Computed values

According to PET-OMat-S (machine-learned potential), LaAuGe (P63mc) has a volume per atom of 24 Å³ per atom. Measurements on it find a volume of 23.45 Å³/atom (diffraction).
At the PBE+D3(BJ) level, AlBP2 (P-4m2, tetragonal) (at 15 GPa) shows a volume per atom of 14 Å³ per atom.